{"formula": "YLuTi₂O₇", "sg": "C2", "xc": "BLYP", "remark": "doubtful: it includes the strain energy of another functional's geometry", "formation energy from the elements [eV per atom]": -3.56}
{"formula": "Sr₃PbSn₂O₉", "sg": "P3̄m1", "case": "at 8 GPa", "xc": "r2SCAN meta-GGA", "average volume per atom [Å³ per atom]": 13.4}
{"formula": "HfNi₈", "sg": "I4/mmm", "xc": "GGA-PBEsol", "formation energy from the elements [eV per atom]": -0.19}
{"formula": "CO2-III", "sg": "Cmce", "xc": "rVV10", "hole effective mass m_h* harmonically averaged over directions [mₑ]": 2.562}
{"formula": "Ge2Sn2STe3", "sg": "P4/mmm", "xc": "SevenNet-0 (machine-learned potential)", "formation energy from the elements [eV per atom]": -0.18}
{"formula": "K₂HgSe₂", "sg": "C2/m", "xc": "GGA-PBEsol", "hole effective mass m_h* harmonically averaged over directions [mₑ]": 0.987, "modulus of rigidity (Hill average) [GPa]": 3.92, "aggregate Young's modulus Y (VRH) [GPa]": 10.48, "ν (Hill average)": 0.337, "longitudinal acoustic velocity (polycrystalline average) [km s⁻¹]": 2.012}
{"formula": "VTe", "sg": "Cmcm", "xc": "GGA-PBEsol", "average volume per atom [Å³ per atom]": 20.7, "expt.": "VTe (P63/mmc): volume 20.61 Å³/atom (diffraction)"}
{"formula": "MnSbS₂Br", "sg": "C2/m", "case": "-2% biaxial strain in the (001) plane", "xc": "MACE-MPA-0 (machine-learned potential)", "strain energy per atom [meV/atom]": 4.219, "mean biaxial stress (tension positive) [GPa]": -1.422}
{"formula": "ZrAu₄", "sg": "I4/m", "case": "+1% biaxial strain in the (001) plane", "xc": "DFT-LDA", "DOS within ~0.2 eV of E_F [states/eV per atom]": 0.381}
{"formula": "Sr₆IrO", "sg": "P3̄1m", "case": "+1.6% uniaxial strain along [0001]", "xc": "vdW-DF2", "average volume per atom [Å³ per atom]": 40.0}
{"formula": "WPtNi₂Al₄", "sg": "R3m", "xc": "GGA-PBEsol", "formation energy from the elements [eV per atom]": -0.45}
{"formula": "Pb₂HgS₂I₂", "sg": "C2/m", "xc": "rev-vdW-DF2", "Θ_D (elastic) [K]": 124.8}
{"formula": "C₃H₅ClN₂S", "sg": "P2₁/c", "xc": "rVV10", "average volume per atom [Å³ per atom]": 12.2}
{"formula": "GeH₃Cl", "sg": "Cmc2₁", "xc": "HSE06+D3", "remark": "doubtful", "hole effective mass m_h* harmonically averaged over directions [mₑ]": 1.566}
{"formula": "Cs2LiVI6", "sg": "P-3m1", "case": "+3% uniaxial strain along [0001]", "xc": "r2SCAN meta-GGA", "length of lattice vector a [Å]": 8.169, "c lattice constant [Å]": 7.133, "D_calc [g cm⁻³]": 4.371, "⟨d_NN⟩ [Å]": 3.075, "shortest Cs–neighbor distance in the first coordination shell [Å]": 4.086, "distance from cesium to the furthest atom in its first coordination sphere [Å]": 4.562}
{"formula": "Zr3S3Se2Te", "sg": "Cm", "case": "-4.5% biaxial strain in the (001) plane", "xc": "BEEF-vdW", "DOS within ~0.2 eV of E_F [states/eV per atom]": 0.186}